DFT-HSE06 predicts that the (010) surface of ZrTiSi4 in P-1 (10.0 Å slab) has a density of states within about 0.2 eV of the Fermi level of 0.321 states/eV per atom.
HISS gives the (001) surface of Mg5ZnGa6 in Immm (6.3 Å film) a density of states within about 0.2 eV of the Fermi level of 0.376 states/eV per atom.
DFT-PBEsol predicts that YZnGa3 in I4mm has a density of states within about 0.2 eV of the Fermi level of 0.225 states/eV per atom.
DFT-r2SCAN gives the (110) surface of Y2Ni3 in Cmce (8.8 Å film) a density of states within about 0.2 eV of the Fermi level of 0.787 states/eV per atom.
DFT-HSE06 gives the (11-20) surface of PdAuBi6 in R-3 (10.5 Å slab) a density of states within about 0.2 eV of the Fermi level of 0.328 states/eV per atom.
DFT (LDA) gives a (010) surface slab of Mg2PtAg3O6 (t_film ≈ 14 Å, surface ∥ parent {11-20}_hex) a density of states within about 0.2 eV of the Fermi level of 0.577 states/eV per atom.
r2SCAN+D3(BJ)-ATM+SOC gives a two-dimensional structure of ZrTe2 in R-3m (1-layer slab) a density of states within about 0.2 eV of the Fermi level of 0.261 states/eV per atom.
MS-PBEl predicts that the (11-20) surface of NbPtGe in P-6m2 (12.9 Å slab) (remark: doubtful) has a density of states within about 0.2 eV of the Fermi level of 0.639 states/eV per atom.
r2SCAN+rVV10 gives the (10-10) surface of WCoGe in P-62m (5.2 Å slab) a density of states within about 0.2 eV of the Fermi level of 0.521 states/eV per atom, a spin polarisation near the Fermi level of 45.78 % and a largest spin moment on one atom of 1.730 μB.
DFT (LDA) predicts that a two-dimensional structure of HfZrS2Te2 in C2/m (3-layer slab) has a density of states within about 0.2 eV of the Fermi level of 0.148 states/eV per atom.
DFT-PBEsol gives the (101) surface of rutile WO2 in P42/mnm (7.1 Å film) a density of states within about 0.2 eV of the Fermi level of 0.313 states/eV per atom.
DFT-PBEsol predicts that the (100) surface of Y3Co in Pnma (3.4 Å slab) has a density of states within about 0.2 eV of the Fermi level of 1.214 states/eV per atom.
DFT (LDA) gives a (101) surface slab of IrAuSn4 (film thickness ~11 Å, {111}-oriented with respect to the parent cubic axes, In in place of the outermost Sn) a density of states within about 0.2 eV of the Fermi level of 0.505 states/eV per atom.
WC predicts that the (100) surface of La2AlSi in P21/m (5.8 Å film) has a density of states within about 0.2 eV of the Fermi level of 1.361 states/eV per atom.
rev-vdW-DF2 gives the (001) surface of B19 VPt (9.5 Å slab) a density of states within about 0.2 eV of the Fermi level of 1.306 states/eV per atom.
r2SCAN+SOC gives the (10-10) surface of BaCa3Pd in P6_3/mmc (14.1 Å slab) a density of states within about 0.2 eV of the Fermi level of 0.884 states/eV per atom.
optB86b-vdW gives the (100) surface of Nb2Al3 in C2/m (10.4 Å slab) a density of states within about 0.2 eV of the Fermi level of 0.552 states/eV per atom.
DFT-HSE06 predicts that the (010) surface of Ta3Pd in Cmmm (11.0 Å slab) has a density of states within about 0.2 eV of the Fermi level of 0.732 states/eV per atom.
DFT-r2SCAN gives the (010) surface of BaIr2In5 in Immm (11.8 Å slab) a density of states within about 0.2 eV of the Fermi level of 0.541 states/eV per atom.
In the lab, LaFeO3 (orthorhombic perovskite, Pnma) shows an ordered moment of 4.6 μB (for Fe). DFT-PBEsol gives LaFeO3 in R-3c a density of states within about 0.2 eV of the Fermi level of 0.535 states/eV per atom, a spin polarisation near the Fermi level of -62.51 % and a largest spin moment on one atom of 2.499 μB.
DFT-PBEsol gives the (001) surface of LaPtGa2 in Cmcm (8.6 Å film) a density of states within about 0.2 eV of the Fermi level of 0.987 states/eV per atom.
DFT-PBEsol predicts that the (11-20) surface of Ni2AgCuAl6 in P3m1 (4.1 Å slab) has a density of states within about 0.2 eV of the Fermi level of 0.551 states/eV per atom.
DFT-HSE06 predicts that the (110) surface of Ta2MoMn in P4/mmm (6.6 Å slab) has a density of states within about 0.2 eV of the Fermi level of 0.661 states/eV per atom and a largest spin moment on one atom of 3.843 μB.
DFT-r2SCAN gives the (110) surface of LaYRhCu in F-43m (7.4 Å slab) (remark: doubtful) a density of states within about 0.2 eV of the Fermi level of 0.787 states/eV per atom.
HSE03 gives the (100) surface of BaCaPt in P4/nmm (7.1 Å slab) a density of states within about 0.2 eV of the Fermi level of 0.252 states/eV per atom.
TM predicts that the (100) surface of BaRu2BP in I4mm (6.0 Å slab) has a density of states within about 0.2 eV of the Fermi level of 0.596 states/eV per atom.
optB88-vdW predicts that the (11-20) surface of TiW6 in R-3 (17.6 Å slab) has a density of states within about 0.2 eV of the Fermi level of 0.661 states/eV per atom.
DFT-HSE06 predicts that Sc4Rh2CoPd in R-3m has a density of states within about 0.2 eV of the Fermi level of 0.502 states/eV per atom.
HISS gives a (100) film of YPd2Ga (about 7 Å thick, with Si for the outermost Ga) (remark: doubtful: the average over energy may be far from the value at the Fermi level itself, and can even change the other way) a density of states within about 0.2 eV of the Fermi level of 0.385 states/eV per atom.
DFT-HSE06 predicts that the (11-20) surface of V4AuAsN2 in P-6m2 (4.5 Å slab) has a density of states within about 0.2 eV of the Fermi level of 0.516 states/eV per atom.
DFT-HSE06 predicts that Ni3AgAl4 in P4/mmm has a density of states within about 0.2 eV of the Fermi level of 0.241 states/eV per atom.
vdW-DF3-opt2 gives AuSnSb2 in Cmmm a density of states within about 0.2 eV of the Fermi level of 0.467 states/eV per atom and a mean Fermi velocity of 9.091 10⁵ m/s.